Relaxed structures from a DFT study of interstitial Mo in BeO (P63mc)

They can include metastable forms and reference structures, such as a clean host or a free molecule. Learned potentials proposed many of the starting structures, and made any amorphous part.

A periodic cell (Be52MoO52, charge +5, net moment 1 μB), relaxed in r2SCAN with forces of up to 0.46 eV/Å left:
105
Lattice="6.7271 6.991 0 -2.6908 9.3213 0 4.0363 2.3303 8.741" pbc="T T T"
Be 0.032 6.222 0.007
Be 5.501 6.3 0.029
Be -0.058 10.717 0.029
Be 2.762 10.62 0.07
Be 4.285 13.231 0.069
Be 2.569 4.725 1.206
O 3.894 3.949 1.51
O 1.367 3.913 1.625
O 2.68 6.169 1.629
O 5.415 6.218 1.646
O 4.043 8.515 1.64
O 6.74 8.551 1.64
O -0.01 10.832 1.644
O 5.384 10.861 1.643
O -0.027 6.237 1.679
O -1.344 8.525 1.687
O 1.343 8.525 1.661
O 2.698 10.833 1.661
O 4.046 13.19 1.665
Be 0.002 7.781 2.167
Be 2.705 7.824 2.2
Be 5.399 7.793 2.193
Be -1.375 10.087 2.176
Be 1.353 10.067 2.205
Be 4.065 10.053 2.213
Be 6.66 10.061 2.206
Be 2.844 12.308 2.247
Be 5.376 12.389 2.208
Be 4.042 14.738 2.194
Be 2.643 2.927 2.282
Be 1.163 5.535 2.347
Be 4.163 5.557 2.284
O 2.694 3.086 3.822
O 4.039 5.43 3.825
O 2.705 7.746 3.809
O 5.386 7.76 3.824
O 8.07 7.763 3.844
O 1.357 10.09 3.819
O 4.037 10.075 3.837
O 6.732 10.095 3.817
O 2.686 12.413 3.803
O 5.365 12.397 3.825
O 1.333 5.428 3.861
O 4.027 14.749 3.85
O -0.016 7.763 3.988
Be 5.338 15.552 4.103
Be 1.447 8.585 4.332
Be 6.703 8.557 4.339
Be 1.342 3.853 4.388
Be 4.043 3.865 4.368
Be 2.691 6.216 4.392
Be 5.366 6.232 4.364
Be 4.051 8.536 4.375
Be 5.366 10.845 4.376
Be 0.033 10.857 4.364
Be 2.704 10.852 4.38
Be 6.687 13.088 4.372
Be 4.03 13.167 4.355
Be 6.797 14.716 5.829
O 4.041 3.871 5.996
O 2.676 6.208 6.012
O 5.355 6.216 6.003
O 1.384 8.538 5.983
O 4.05 8.53 6.027
O 9.443 8.538 5.993
O 6.714 8.562 5.997
O 2.692 10.85 6.02
O 5.373 10.876 6.018
O 8.083 10.859 6.008
O 4.02 13.169 5.994
O 6.718 13.171 5.995
O 5.385 15.521 6.244
Be 8.075 7.917 6.378
Be 3.894 14.665 6.378
Be 2.709 3.115 6.535
Be 3.987 5.408 6.508
Be 2.722 7.747 6.549
Be 5.379 7.771 6.489
Be 1.368 10.079 6.527
Be 4.041 10.085 6.542
Be 6.717 10.145 6.511
Be 2.666 12.381 6.536
Be 5.371 12.407 6.53
Be 8.084 12.405 6.547
O 6.551 5.323 8.146
O 3.986 5.395 8.169
O 2.791 7.747 8.214
O 8.084 7.948 8.15
O 4.048 10.082 8.221
O 9.444 10.085 8.193
O 6.717 10.163 8.181
O 2.671 12.371 8.205
O 8.106 12.361 8.201
O 5.381 12.463 8.212
Mo 5.575 15.412 8.248
O 8.062 17.028 8.215
O 5.465 7.727 8.253
O 7.059 14.557 8.31
Be 5.19 6.176 8.63
Be 6.677 8.722 8.631
Be 4.032 3.863 8.727
Be 2.705 10.848 8.736
Be 8.121 10.849 8.731
Be 5.361 10.875 8.736
Be 9.406 13.174 8.736

A periodic cell (Be52MoO52, charge +4, net moment 2 μB), relaxed in r2SCAN with forces of up to 0.36 eV/Å left:
105
Lattice="6.7271 6.991 0 -2.6908 9.3213 0 4.0363 2.3303 8.741" pbc="T T T"
Be 0.025 10.903 0.019
Be 2.727 10.889 0.026
Be 5.427 10.919 0.018
Be 1.382 13.19 0.008
Be 4.043 13.222 0.016
Be -0.135 7.897 1.157
O -1.43 8.608 1.547
O 1.367 3.839 1.645
O 2.719 5.962 1.565
O 4.408 8.768 1.568
O 0.046 6.304 1.676
O 5.353 6.265 1.657
O 6.821 8.579 1.663
O 2.728 10.799 1.696
O 0.038 10.881 1.67
O 5.462 10.98 1.688
O 1.399 13.163 1.664
O 4.062 13.225 1.674
Mo 2.846 7.824 1.866
O 1.091 8.523 1.914
Be 2.73 3.098 2.198
Be 1.367 5.275 2.166
Be 4.15 5.327 2.23
Be 5.587 7.776 2.238
Be -1.293 10.124 2.206
Be 6.763 10.106 2.21
Be 2.726 12.421 2.211
Be 5.375 12.482 2.24
Be 4.041 14.773 2.196
Be 1.318 10.204 2.301
Be 4.155 10.268 2.258
Be 0.61 7.166 2.896
O 2.699 3.152 3.841
O 4.05 5.462 3.833
O 1.32 5.595 3.77
O 8.101 7.779 3.847
O 2.716 12.449 3.848
O 4.056 14.789 3.83
O 2.711 7.814 3.898
O 5.417 7.799 3.851
O 1.368 10.146 3.904
O 4.086 10.139 3.891
O 6.753 10.141 3.887
O 5.403 12.449 3.901
O -0.001 7.764 4.085
Be 1.381 3.894 4.379
Be 4.059 3.903 4.383
Be 2.747 6.231 4.415
Be 5.409 6.229 4.385
Be 4.109 8.589 4.416
Be 6.773 8.556 4.382
Be 0.003 10.914 4.4
Be 2.71 10.928 4.412
Be 5.414 10.905 4.387
Be 4.033 13.248 4.389
Be 5.364 15.571 4.422
Be 1.351 8.649 4.516
Be 6.657 13.188 4.58
O 4.065 3.918 6.01
O 2.71 6.245 6.02
O 5.402 6.234 6.02
O 4.056 8.568 6.047
O 6.76 8.564 6.045
O 9.433 8.576 6.024
O 8.11 10.921 6.026
O 4.061 13.242 6.026
O 1.375 8.579 6.093
O 2.712 10.908 6.058
O 6.747 13.21 6.121
O 5.393 15.557 6.061
O 5.416 10.877 6.234
Be 6.828 10.087 6.414
Be 2.759 3.124 6.532
Be 5.407 7.76 6.523
Be 3.986 10.091 6.504
Be 2.713 12.49 6.541
Be 4.062 5.459 6.554
Be 2.699 7.779 6.577
Be 8.122 7.767 6.552
Be 1.34 10.133 6.566
Be 5.377 12.548 6.592
Be 8.117 12.479 6.58
Be 4.053 14.792 6.575
Be 6.741 14.798 6.611
Be 5.443 10.915 8.08
O 6.755 5.448 8.225
O 4.05 5.468 8.21
O 2.715 7.793 8.224
O 5.399 7.759 8.181
O 8.114 7.76 8.193
O 9.489 10.111 8.177
O 2.716 12.493 8.181
O 5.407 12.458 8.232
O 8.121 12.486 8.204
O 6.757 14.759 8.25
O 8.045 17.103 8.196
O 4.049 10.111 8.303
O 6.807 10.114 8.392
Be 6.767 8.422 8.608
Be 4.065 8.461 8.626
Be 2.498 11.021 8.646
Be 8.27 10.985 8.606
Be 4.084 3.939 8.738
Be 5.408 6.178 8.721
Be 9.415 8.562 8.729

A periodic cell (Be52MoO52, charge -1, net moment 1 μB), relaxed in r2SCAN with forces of up to 0.47 eV/Å left:
105
Lattice="6.7271 6.991 0 -2.6908 9.3213 0 4.0363 2.3303 8.741" pbc="T T T"
Be 1.323 3.906 0.008
Be 5.422 6.187 0.018
Be 1.481 13.086 0.254
O 1.362 3.88 1.63
O -0.005 6.213 1.632
O -1.333 8.531 1.591
O 1.34 8.55 1.621
O 4.034 8.546 1.612
O 6.746 8.546 1.633
O 0.045 10.905 1.57
O 2.732 10.87 1.624
O 5.382 10.881 1.61
O 4.039 13.212 1.647
O 2.677 6.225 1.667
O 5.42 6.229 1.67
O 1.383 13.137 1.781
Be -1.285 10.09 2.134
Be 1.387 10.091 2.14
Be 6.725 10.107 2.147
Be 2.686 3.095 2.193
Be 1.344 5.443 2.176
Be 4.046 5.448 2.176
Be 0.002 7.766 2.169
Be 2.684 7.766 2.172
Be 5.378 7.773 2.157
Be 4.06 10.087 2.175
Be 2.74 12.396 2.241
Be 5.39 12.437 2.164
Be 4.055 14.778 2.175
O 6.675 10.178 3.745
O 5.701 16.994 3.656
O 2.701 3.123 3.794
O 1.338 5.411 3.822
O 4.03 5.441 3.817
O 0.023 7.726 3.804
O 2.655 7.742 3.799
O 5.262 7.774 3.753
O 1.488 10.073 3.752
O 4.064 10.114 3.812
O 5.371 12.471 3.803
O 4.037 14.788 3.814
O 2.715 12.431 3.855
Be 0.187 10.877 4.23
Be 1.322 3.832 4.329
Be 2.678 6.201 4.346
Be 5.367 6.269 4.336
Be 1.343 8.532 4.338
Be 4.041 13.236 4.345
Be 6.736 13.201 4.35
Be 5.397 15.574 4.307
Be 4.037 3.903 4.361
Be 3.952 8.548 4.397
Be 6.376 8.705 4.379
Be 2.748 10.873 4.38
Be 5.36 10.94 4.365
O 0.405 10.985 5.831
Mo 7.832 8.276 5.878
O 5.992 9.001 5.88
O 4.04 3.93 6.013
O 2.643 6.183 6.003
O 5.281 6.19 5.971
O 1.292 8.533 5.998
O 3.779 8.577 5.972
O 8.032 10.787 5.987
O 2.769 10.903 6.016
O 5.298 11.098 6.008
O 3.995 13.249 5.992
O 6.748 13.19 6.012
O 5.425 15.372 6.006
Be 3.944 14.757 6.38
Be 2.757 3.061 6.543
Be 3.993 5.448 6.534
Be 2.63 7.755 6.531
Be 1.444 10.082 6.516
Be 4.048 10.072 6.509
Be 2.684 12.433 6.522
Be 8.064 12.388 6.524
Be 5.349 12.538 6.546
Be 6.766 14.722 6.547
Be 5.635 7.678 6.625
Be 6.54 10.273 6.597
Be 7.555 6.943 7.347
O 4.041 5.435 8.198
O 6.785 5.534 8.165
O 2.671 7.754 8.199
O 4.049 10.099 8.181
O 6.702 10.133 8.219
O 9.434 10.068 8.196
O 8.085 12.398 8.173
O 2.709 12.452 8.181
O 5.388 12.466 8.195
O 6.758 14.729 8.231
O 8.098 17.077 8.181
O 5.339 7.767 8.257
O 8.141 7.628 8.592
Be 4.046 3.88 8.731
Be 4.017 8.55 8.714
Be 6.731 8.549 8.724
Be 2.71 10.872 8.701
Be 5.359 10.889 8.737
Be 8.079 10.856 8.719
Be 4.055 13.227 8.698
Be 6.763 13.177 8.731
Be 9.417 13.202 8.718
Be 8.095 15.535 8.739

A periodic cell (Be52MoO52, charge -1, net moment 1 μB), relaxed in r2SCAN with forces of up to 0.36 eV/Å left:
105
Lattice="6.7271 6.991 0 -2.6908 9.3213 0 4.0363 2.3303 8.741" pbc="T T T"
Be 1.2 3.892 0.04
Be 0.015 6.168 0.021
Be -1.336 8.521 0.019
Be -0.101 10.835 0.042
Be 2.72 10.813 0.047
Be 5.33 10.868 0.004
Be 4.147 13.234 0.006
Be 1.37 8.368 0.105
O 2.713 6.174 1.642
O 5.393 6.205 1.631
O 4.04 8.533 1.643
O 6.716 8.546 1.646
O 1.361 13.183 1.604
O 1.32 3.88 1.666
O 0.008 6.182 1.669
O -1.324 8.537 1.656
O 1.374 8.468 1.708
O -0.006 10.867 1.657
O 2.714 10.869 1.659
O 5.368 10.876 1.664
O 4.071 13.217 1.661
Be 1.35 10.079 2.149
Be 2.692 3.101 2.161
Be 1.358 5.419 2.194
Be 4.056 5.412 2.168
Be 0.012 7.738 2.193
Be 2.727 7.725 2.194
Be 5.388 7.765 2.17
Be -1.348 10.1 2.177
Be 4.045 10.088 2.195
Be 6.716 10.09 2.194
Be 2.705 12.422 2.167
Be 5.389 12.423 2.221
Be 4.056 14.774 2.181
O 2.697 3.114 3.807
O 1.374 5.426 3.814
O 4.053 5.433 3.803
O 0.043 7.776 3.791
O 2.739 7.755 3.82
O 5.395 7.787 3.81
O 8.088 7.796 3.8
O 1.354 10.107 3.784
O 4.049 10.102 3.827
O 6.737 10.096 3.827
O 2.676 12.429 3.774
O 4.054 14.818 3.799
O 5.384 12.441 3.874
Be 5.375 6.239 4.335
Be 1.407 8.569 4.3
Be 0.016 10.891 4.345
Be 2.691 10.893 4.325
Be 3.996 13.26 4.329
Be 5.435 15.559 4.331
Be 1.357 3.883 4.363
Be 4.041 3.885 4.394
Be 2.708 6.207 4.361
Be 6.749 8.538 4.358
Be 4.063 8.558 4.37
Be 5.403 10.879 4.381
Be 6.762 13.225 4.367
O 3.669 13.411 5.83
O 1.546 8.657 5.94
O 2.669 10.867 5.943
O 6.99 13.362 5.911
O 5.655 15.654 5.887
O 3.934 3.926 6.007
O 2.69 6.243 6.001
O 5.215 6.343 5.963
O 6.774 8.491 6.01
O 4.07 8.575 6.013
O 9.448 8.584 6
O 5.462 10.71 5.992
O 8.06 10.873 6.013
Be 7.035 14.906 6.373
Be 2.696 3.124 6.54
Be 3.912 5.427 6.544
Be 8.135 7.747 6.526
Be 2.772 7.782 6.538
Be 1.379 10.161 6.522
Be 8.08 12.441 6.536
Be 6.138 5.38 6.624
Be 5.383 7.815 6.556
Be 6.787 10.027 6.551
Be 4.002 10.111 6.558
Be 2.936 12.29 6.641
Be 5.062 11.865 6.917
Mo 5.339 13.933 7.114
O 6.308 5.329 8.187
O 3.912 5.429 8.209
O 8.107 7.71 8.189
O 2.745 7.751 8.2
O 5.384 7.751 8.211
O 6.754 10.004 8.214
O 9.392 10.07 8.203
O 8.06 12.393 8.201
O 6.963 14.809 8.179
O 8.104 17.094 8.189
O 4.031 10.015 8.256
O 2.607 12.368 8.267
O 5.442 12.19 8.436
Be 3.99 3.871 8.728
Be 6.761 8.464 8.734
Be 9.437 8.528 8.72
Be 8.066 10.841 8.731
Be 5.552 15.499 8.732

A periodic cell (Be52MoO52, charge -1, net moment 3 μB), relaxed in r2SCAN with forces of up to 0.44 eV/Å left:
105
Lattice="6.7271 6.991 0 -2.6908 9.3213 0 4.0363 2.3303 8.741" pbc="T T T"
Be 1.332 3.9 0.009
Be 5.424 6.195 0.016
Be 1.472 13.089 0.254
O 1.366 3.882 1.63
O 0.001 6.211 1.625
O -1.33 8.526 1.598
O 1.346 8.549 1.617
O 4.037 8.552 1.613
O 6.748 8.551 1.649
O 0.038 10.895 1.592
O 2.726 10.872 1.633
O 5.381 10.89 1.611
O 4.037 13.212 1.647
O 2.686 6.225 1.66
O 5.419 6.231 1.669
O 1.379 13.141 1.782
Be 1.387 10.089 2.145
Be 6.727 10.125 2.142
Be 2.683 3.095 2.198
Be 1.352 5.443 2.174
Be 4.048 5.451 2.181
Be 0.014 7.756 2.153
Be 2.689 7.769 2.165
Be 5.377 7.776 2.155
Be -1.291 10.078 2.157
Be 4.059 10.095 2.172
Be 2.737 12.399 2.242
Be 5.391 12.444 2.162
Be 4.052 14.773 2.171
O 6.661 10.235 3.741
O 5.699 16.937 3.689
O 2.7 3.121 3.797
O 1.355 5.415 3.812
O 4.036 5.448 3.818
O 0.043 7.7 3.791
O 2.653 7.748 3.791
O 5.262 7.78 3.753
O 1.477 10.078 3.767
O 4.062 10.125 3.812
O 5.368 12.489 3.804
O 4.037 14.78 3.808
O 2.709 12.432 3.855
Be 0.192 10.888 4.242
Be 2.681 6.212 4.349
Be 5.37 6.266 4.339
Be 1.344 8.53 4.343
Be 5.442 15.467 4.291
Be 1.33 3.851 4.362
Be 4.037 3.91 4.366
Be 3.931 8.553 4.4
Be 6.276 8.827 4.353
Be 2.744 10.876 4.384
Be 5.344 10.981 4.372
Be 4.03 13.232 4.354
Be 6.756 13.183 4.355
Mo 7.761 8.159 5.751
O 5.937 8.965 5.862
O 0.343 11.008 5.863
O 4.037 3.939 6.013
O 2.666 6.224 6.004
O 5.31 6.19 5.974
O 1.264 8.542 5.997
O 3.746 8.608 5.958
O 2.741 10.907 6.016
O 8.08 10.931 6
O 5.323 11.077 6.003
O 3.979 13.205 5.998
O 6.763 13.179 6.011
O 5.407 15.23 5.999
Be 3.946 14.7 6.418
Be 2.718 3.113 6.524
Be 4.002 5.462 6.533
Be 2.624 7.78 6.532
Be 1.409 10.097 6.523
Be 4.045 10.084 6.505
Be 2.669 12.428 6.531
Be 8.085 12.432 6.536
Be 5.363 12.512 6.546
Be 6.762 14.69 6.548
Be 6.634 10.206 6.554
Be 5.656 7.665 6.655
Be 7.625 6.939 7.306
O 4.045 5.44 8.201
O 6.785 5.519 8.176
O 2.673 7.764 8.2
O 4.053 10.101 8.181
O 6.718 10.118 8.208
O 9.43 10.075 8.195
O 8.089 12.417 8.191
O 2.705 12.45 8.193
O 5.392 12.462 8.199
O 6.756 14.729 8.239
O 8.096 17.082 8.188
O 5.351 7.765 8.258
O 8.149 7.626 8.572
Be 4.044 3.883 8.734
Be 6.746 8.545 8.728
Be 4.023 8.551 8.706
Be 2.713 10.872 8.704
Be 5.376 10.882 8.719
Be 8.08 10.864 8.712
Be 4.057 13.214 8.712
Be 6.762 13.179 8.738
Be 9.419 13.212 8.719
Be 8.093 15.537 8.738

A periodic cell (Be52MoO52, charge -2), relaxed in r2SCAN with forces of up to 0.54 eV/Å left:
105
Lattice="6.7271 6.991 0 -2.6908 9.3213 0 4.0363 2.3303 8.741" pbc="T T T"
Be 5.39 6.292 0.021
Be -0.355 6.716 0.024
Be 3.94 8.46 0
Be 4.013 13.269 0.016
Mo -0.044 4.755 0.535
Be 4.954 10.607 0.721
O 1.612 3.752 1.48
O 2.614 6.096 1.621
O 5.344 6.282 1.64
O -0.309 6.573 1.567
O 3.688 8.281 1.577
O 1.271 8.549 1.639
O 6.886 8.511 1.569
O -1.397 8.663 1.628
O 0.08 10.844 1.607
O 1.411 13.193 1.622
O 2.686 10.848 1.665
O 3.935 13.311 1.652
O 5.141 9.757 1.968
Be 2.792 3.056 2.143
Be 4.037 5.457 2.141
Be 5.331 8.056 2.11
Be 5.348 12.511 2.137
Be 3.99 14.851 2.147
Be 1.38 5.202 2.173
Be 2.501 7.588 2.176
Be -0.093 7.909 2.2
Be 1.332 10.078 2.171
Be -1.315 10.154 2.152
Be 6.595 10.188 2.172
Be 2.719 12.44 2.178
Be 3.724 9.782 2.346
O 2.708 3.106 3.808
O 1.345 5.415 3.824
O 4.025 5.445 3.802
O -0.016 7.79 3.833
O 5.367 7.815 3.792
O 8.094 7.789 3.81
O 1.322 10.102 3.82
O 6.756 10.118 3.847
O 2.683 12.432 3.824
O 5.352 12.44 3.817
O 4.046 14.79 3.796
O 2.639 7.73 3.853
O 3.909 10.061 3.939
Be 4.036 3.896 4.34
Be 5.386 6.244 4.279
Be 6.738 8.569 4.31
Be 5.361 10.87 4.29
Be 4.035 13.221 4.32
Be 6.72 13.197 4.321
Be 5.381 15.566 4.344
Be 1.348 3.88 4.369
Be 2.679 6.199 4.384
Be 4.021 8.513 4.399
Be 1.324 8.551 4.367
Be -0.006 10.892 4.362
Be 2.64 10.891 4.395
O 5.434 6.195 5.89
O 6.782 8.559 5.937
O 4.044 3.886 5.968
O 4.091 8.542 6.014
O 1.337 8.588 5.977
O 9.429 8.578 6.004
O 2.671 10.9 6.011
O 5.397 10.887 5.958
O 8.091 10.898 6.024
O 4.064 13.197 5.96
O 6.761 13.215 6.001
O 5.42 15.558 5.979
O 2.714 6.233 6.053
Be 4.105 5.448 6.52
Be 5.47 7.725 6.478
Be 8.1 7.789 6.539
Be 4.052 10.133 6.488
Be 6.727 10.085 6.498
Be 5.418 12.424 6.508
Be 2.705 12.456 6.519
Be 4.103 14.743 6.46
Be 6.765 14.77 6.529
Be 2.706 3.142 6.56
Be 2.711 7.83 6.551
Be 1.341 10.132 6.568
Be 8.118 12.444 6.617
O 5.746 7.533 7.985
O 4.361 5.337 8.051
O 2.627 8.178 8.053
O 6.675 10.023 8.127
O 4.05 10.325 8.107
O 2.751 12.462 8.139
O 4.298 14.631 8.087
O 8.173 7.774 8.188
O 9.417 10.16 8.203
O 5.451 12.405 8.165
O 6.798 14.752 8.182
O 8.051 17.212 8.203
O 8.015 12.36 8.272
Be 5.729 6.028 8.553
Be 4.117 3.941 8.725
Be 6.746 8.465 8.698
Be 5.413 10.885 8.716
Be 2.645 11.017 8.724
Be 4.124 13.155 8.692
Be 6.736 13.203 8.731
Be 5.493 15.536 8.712

A periodic cell (Be52MoO52, charge -2), relaxed in r2SCAN with forces of up to 0.39 eV/Å left:
105
Lattice="6.7271 6.991 0 -2.6908 9.3213 0 4.0363 2.3303 8.741" pbc="T T T"
Be 2.697 6.22 0.003
Be 1.453 8.504 0.021
Be 4.08 8.6 0.011
Be 2.612 10.805 0.042
Be 0.002 10.897 0.005
Be 5.307 10.993 0.001
Be 1.231 13.112 0.03
Be -0.948 8.274 0.116
Be 4.274 13.694 0.089
Mo 3.997 16.113 0.655
O 2.654 6.209 1.645
O -0.866 8.711 1.624
O 6.728 8.743 1.646
O 1.339 3.942 1.661
O 3.994 3.9 1.686
O -0.002 6.22 1.651
O 1.492 8.518 1.669
O 4.085 8.578 1.661
O 2.685 10.835 1.694
O 5.363 10.933 1.662
O 0.047 10.965 1.657
O 3.985 13.121 1.734
O 5.178 6.216 2.041
Be 2.677 3.143 2.201
Be 1.328 5.465 2.197
Be 0.136 7.746 2.223
Be 2.788 7.751 2.167
Be -1.259 10.139 2.213
Be 1.355 10.092 2.179
Be 4.044 10.119 2.197
Be 6.714 10.198 2.199
Be 2.654 12.39 2.168
Be 5.351 12.459 2.214
Be 3.927 5.409 2.259
Be 5.347 7.78 2.3
Be 3.788 14.638 2.256
O 2.671 3.127 3.842
O 1.34 5.463 3.844
O 0.025 7.746 3.82
O 2.776 7.737 3.775
O 8.074 7.786 3.833
O 1.341 10.107 3.813
O 6.734 10.143 3.846
O 3.975 5.403 3.927
O 5.412 7.829 3.904
O 4.045 10.112 3.852
O 2.671 12.419 3.864
O 5.389 12.438 3.863
O 4.049 14.737 3.876
Be 5.376 6.217 4.339
Be 1.401 8.504 4.258
Be 1.345 3.92 4.388
Be 4.026 3.875 4.406
Be 2.682 6.223 4.402
Be 4.051 8.558 4.387
Be 6.744 8.586 4.375
Be -0.008 10.899 4.355
Be 2.689 10.876 4.377
Be 5.392 10.899 4.388
Be 4.036 13.195 4.398
Be 6.729 13.227 4.432
Be 5.403 15.52 4.356
O 1.5 8.457 5.76
O 4.053 3.901 6.029
O 2.691 6.22 6.034
O 5.389 6.232 6.001
O 4.072 8.544 6.013
O 6.728 8.58 6.01
O 9.385 8.6 5.97
O 2.7 10.858 6.04
O 5.401 10.883 6.014
O 8.072 10.912 6.014
O 4.043 13.2 6.034
O 6.728 13.203 6.041
O 5.37 15.548 5.987
Be 1.326 9.984 6.381
Be 4.038 5.484 6.529
Be 2.698 7.788 6.527
Be 5.399 7.777 6.545
Be 8.031 7.753 6.493
Be 4.075 10.088 6.532
Be 2.704 3.153 6.572
Be 6.757 10.123 6.56
Be 2.684 12.423 6.595
Be 5.399 12.445 6.587
Be 8.05 12.472 6.579
Be 4.038 14.761 6.555
Be 6.757 14.933 6.786
O 7.417 16.231 7.561
O 7.905 7.688 8.147
O 4.259 10.004 8.149
O 9.429 10.371 8.149
O 6.611 5.449 8.203
O 4.004 5.626 8.173
O 2.704 7.845 8.198
O 5.397 7.782 8.196
O 6.813 10.099 8.208
O 5.326 12.309 8.231
O 8.037 12.487 8.228
O 2.696 12.588 8.186
O 6.336 14.483 8.27
Be 6.701 17.272 8.313
Be 4.028 4.165 8.654
Be 5.365 6.274 8.74
Be 4.07 8.498 8.727

A periodic cell (Be52MoO52, charge -3, net moment 1 μB), relaxed in r2SCAN with forces of up to 0.52 eV/Å left:
105
Lattice="6.7271 6.991 0 -2.6908 9.3213 0 4.0363 2.3303 8.741" pbc="T T T"
Be -0.055 1.58 0.011
Be 1.304 3.846 0.035
Be 5.436 6.226 0.01
Mo 0.609 6.569 0.023
Be 4 8.485 0.038
Be -1.391 8.593 0.038
Be 1.366 8.78 0.05
Be 1.246 13.197 0.016
Be 2.894 6.122 0.068
Be 5.599 12.576 1.524
O 2.689 10.915 1.647
O 5.351 10.864 1.601
O 3.997 13.231 1.615
O 1.32 3.855 1.707
O 4.004 3.883 1.683
O 2.754 6.194 1.719
O 5.397 6.215 1.665
O 4.024 8.539 1.684
O -1.383 8.577 1.71
O 1.359 8.63 1.706
O 6.695 8.564 1.669
O -0.025 10.87 1.676
Be 2.666 3.098 2.214
Be 4.072 5.42 2.226
Be 2.667 7.766 2.185
Be 5.376 7.764 2.195
Be -1.381 10.121 2.216
Be 4.031 10.15 2.183
Be 6.674 10.127 2.206
Be 1.347 10.161 2.214
Be 2.711 12.444 2.203
Be 4.039 14.742 2.219
Be 1.369 5.398 2.291
O 0.057 6.276 2.282
Be -0.027 7.849 2.295
O 4.052 5.418 3.844
O 2.602 7.73 3.782
O 5.366 7.755 3.806
O 1.332 10.145 3.835
O 4.003 10.112 3.795
O 6.682 10.101 3.843
O 2.668 12.438 3.845
O 2.673 3.09 3.859
O 1.4 5.343 3.915
O 8.033 7.797 3.855
O -0.062 7.901 3.92
O 4.012 14.762 3.864
O 5.304 12.414 4.027
Be 6.664 13.193 4.112
Be 3.98 8.538 4.249
Be 1.308 3.844 4.431
Be 4.023 3.867 4.394
Be 2.683 6.161 4.354
Be 5.362 6.223 4.423
Be 1.292 8.596 4.355
Be 6.678 8.558 4.395
Be -0.027 10.88 4.392
Be 2.692 10.886 4.41
Be 5.336 10.909 4.41
Be 4.029 13.191 4.419
Be 5.321 15.567 4.43
O 3.88 8.479 5.757
O 2.66 6.128 5.939
O 1.248 8.604 5.944
O 3.989 3.865 6.024
O 5.323 6.193 6.03
O 6.712 8.537 6
O 9.38 8.549 6.022
O 2.64 10.889 6.014
O 5.371 10.867 6.037
O 6.72 13.228 6.047
O 8.021 10.828 6.056
O 3.975 13.21 6.076
O 5.303 15.545 6.061
Be 2.564 7.713 6.308
Be 4.006 5.437 6.536
Be 1.346 10.119 6.532
Be 5.371 12.439 6.515
Be 8.008 12.401 6.544
Be 2.645 3.101 6.568
Be 8.031 7.771 6.571
Be 6.607 10.027 6.618
Be 2.657 12.402 6.592
Be 3.952 14.763 6.61
Be 6.672 14.756 6.552
Be 5.225 7.949 6.71
Be 4.142 9.893 6.72
O 8.722 14.368 7.829
O 6.691 5.328 8.249
O 3.971 5.413 8.185
O 5.931 7.45 8.193
O 8.222 7.78 8.222
Be 3.155 8.024 8.249
O 9.391 10.093 8.23
O 4.025 10.734 8.2
O 7.983 12.273 8.228
O 2.573 12.508 8.239
O 5.44 12.559 8.21
O 6.564 14.821 8.224
O 8.066 17.118 8.185
O 6.717 10.058 8.277
Be 9.315 13.077 8.699
Be 4.002 13.17 8.737
Be 6.73 13.272 8.719
Be 7.926 15.568 8.703

A periodic cell (Be52MoO52, charge +4, net moment 2 μB), relaxed in r2SCAN with forces of up to 0.39 eV/Å left:
105
Lattice="6.7271 6.991 0 -2.6908 9.3213 0 4.0363 2.3303 8.741" pbc="T T T"
Be -0.02 6.227 0.014
Be 2.725 6.204 0.013
Be 5.385 6.199 0.014
Be -1.411 8.381 0.043
Be 4.022 8.524 0.014
Be 5.402 10.888 0.015
Be 4.042 13.163 0.012
Be 1.461 13.3 0.043
Be 1.408 8.38 0.051
Be 2.865 10.871 0.055
Be 1.314 2.345 1.375
O 1.357 3.826 1.658
O 4.088 3.898 1.67
O 0.011 6.189 1.668
O 2.702 6.193 1.662
O 5.405 6.224 1.671
O -1.35 8.483 1.669
O 1.344 8.53 1.66
O 4.044 8.536 1.663
O 6.775 8.567 1.654
O -0.076 10.905 1.702
O 2.678 10.861 1.67
O 5.354 10.889 1.671
O 4.035 13.187 1.675
Be 1.363 5.497 2.225
Be 4.06 5.47 2.214
Be 0.021 7.724 2.217
Be 2.707 7.748 2.216
Be 5.324 7.736 2.229
Be 1.424 10.027 2.247
Be 4.018 10.075 2.215
Be 2.725 12.41 2.222
Be 5.376 12.444 2.207
Be 4.013 14.717 2.217
Be 2.864 3.239 2.346
Be -1.38 9.872 2.345
Be 6.54 10.2 2.357
O 1.361 5.417 3.833
O 4.047 5.435 3.845
O 0.016 7.748 3.841
O 2.7 7.754 3.844
O 5.393 7.766 3.838
O 1.342 10.081 3.836
O 4.035 10.082 3.84
O 2.71 3.106 3.879
O 8.079 7.738 3.878
O 6.722 10.092 3.881
O 2.703 12.416 3.882
O 5.388 12.415 3.877
O 4.045 14.735 3.882
Be 4.049 13.187 4.279
Be 1.348 3.891 4.413
Be 4.049 3.906 4.394
Be 2.703 6.213 4.384
Be 5.374 6.22 4.363
Be 1.36 8.516 4.39
Be 4.031 8.533 4.386
Be 6.723 8.523 4.412
Be 2.694 10.833 4.37
Be 5.355 10.847 4.401
Be 0.02 10.854 4.41
Be 6.763 13.2 4.366
Be 5.42 15.498 4.397
O 4.019 3.889 6.022
O 2.717 6.204 6.034
O 5.374 6.23 6.012
O 1.352 8.52 6.032
O 4.036 8.54 6.029
O 6.745 8.522 6.033
O 9.432 8.534 6.034
O 2.683 10.829 6.007
O 5.387 10.825 6.02
O 8.069 10.866 6.036
O 6.78 13.195 6.007
O 5.423 15.531 6.019
O 4.056 13.182 6.214
Be 2.567 12.331 6.41
Be 5.549 12.327 6.407
Be 4.051 14.896 6.409
Be 2.657 3.085 6.542
Be 4.042 5.443 6.521
Be 5.376 7.804 6.537
Be 2.7 7.758 6.557
Be 8.098 7.772 6.563
Be 1.334 10.048 6.559
Be 4.03 10.07 6.551
Be 6.749 10.057 6.565
Be 8.126 12.416 6.561
Be 6.76 14.738 6.552
O 6.737 5.707 8.148
O 2.442 12.269 8.147
O 4.105 5.41 8.24
O 2.705 7.755 8.223
O 5.364 7.839 8.203
O 8.102 7.777 8.219
O 6.756 10.045 8.217
O 4.028 10.132 8.223
O 9.362 10.066 8.203
O 5.685 12.25 8.161
O 8.157 12.411 8.224
O 6.71 14.707 8.225
O 8.042 17.02 8.22
Mo 4.088 13.156 8.309
Be 3.859 3.862 8.667
Be 5.324 6.383 8.671
